{"compound": "IrPtAl2", "space_group": "Fm-3m", "system": "1 + 1 superlattice", "method": "PBEsol", "density of states within about 0.4 eV of the Fermi energy [states/eV per atom]": 0.532}
{"compound": "Y2NiRh", "space_group": "Pmma", "system": "1 + 1 superlattice", "method": "r2SCAN", "density of states within about 0.4 eV of the Fermi energy [states/eV per atom]": 0.502}
{"compound": "Re2S2SeTe", "space_group": "P3m1", "method": "r2SCAN+D3(BJ)", "density of states within about 0.4 eV of the Fermi energy [states/eV per atom]": 0.781}
{"compound": "CdZn2BiSb", "space_group": "P-3m1", "system": "m/n superlattice, m = 2, n = 2", "method": "HSE06", "density of states within about 0.4 eV of the Fermi energy [states/eV per atom]": 0.236}
{"compound": "HfTiIr", "space_group": "Imma", "method": "PBEsol", "density of states within about 0.4 eV of the Fermi energy [states/eV per atom]": 0.747}
{"compound": "Cs2Cd2PBi", "space_group": "P4mm", "method": "WC", "density of states within about 0.4 eV of the Fermi energy [states/eV per atom]": 0.112}
{"compound": "MgAgAs", "space_group": "P4/nmm", "method": "AM05", "density of states within about 0.4 eV of the Fermi energy [states/eV per atom]": 0.118}
{"compound": "Ti4Sn2CP", "space_group": "P-3m1", "system": "1 + 1 superlattice", "method": "TPSS", "density of states within about 0.4 eV of the Fermi energy [states/eV per atom]": 0.593}
{"compound": "Zr6MnInBi", "space_group": "P-6", "method": "PBEsol", "density of states within about 0.4 eV of the Fermi energy [states/eV per atom]": 1.058}
{"compound": "Co2AgAl", "space_group": "P4/mmm", "method": "WC", "density of states within about 0.4 eV of the Fermi energy [states/eV per atom]": 1.127, "spin polarisation of the electronic states near the Fermi level [%]": -70.41, "max. atomic spin moment m_s [Bohr magnetons]": 1.092}
{"compound": "Mg2LaSmCu4", "space_group": "P-6m2", "system": "m/n superlattice, m = 1, n = 1", "method": "HISS", "density of states within about 0.4 eV of the Fermi energy [states/eV per atom]": 0.505, "spin polarisation of the electronic states near the Fermi level [%]": 12.78, "max. atomic spin moment m_s [Bohr magnetons]": 5.790}
{"compound": "NbTiMoCo", "space_group": "P4mm", "method": "r2SCAN", "density of states within about 0.4 eV of the Fermi energy [states/eV per atom]": 0.851}
{"compound": "Mo2C", "space_group": "P-3m1", "expt.": "Mo2C (Pbcn): shear modulus 139 GPa (ultrasonic pulse-echo); Mo2C (phase not stated): Young's modulus 533 GPa (ceramic, 298 K)", "method": "PBEsol", "density of states within about 0.4 eV of the Fermi energy [states/eV per atom]": 0.515, "polycrystalline shear modulus in the Voigt-Reuss-Hill approximation [GPa]": 153.7, "polycrystalline Young's modulus (Hill) [GPa]": 391.6, "elastic stiffness coefficient c11 [GPa]": 506.0, "elastic stiffness coefficient c12 [GPa]": 142.2, "elastic stiffness coefficient c13 [GPa]": 203.4}
{"compound": "Hf2Zr2CN2", "space_group": "P2", "system": "m/n superlattice, m = 2, n = 2", "method": "PBEsol", "density of states within about 0.4 eV of the Fermi energy [states/eV per atom]": 0.492}
{"compound": "Ru6Co4CuNi", "space_group": "P3m1", "system": "m/n superlattice, m = 1, n = 1", "method": "LDA", "density of states within about 0.4 eV of the Fermi energy [states/eV per atom]": 1.013, "spin polarisation of the electronic states near the Fermi level [%]": -21.29, "max. atomic spin moment m_s [Bohr magnetons]": 1.613}
{"compound": "Cr6CoRh", "space_group": "Pm-3", "system": "m/n superlattice, m = 1, n = 1", "method": "r2SCAN", "density of states within about 0.4 eV of the Fermi energy [states/eV per atom]": 1.026, "spin polarisation of the electronic states near the Fermi level [%]": 5.59, "max. atomic spin moment m_s [Bohr magnetons]": 1.481}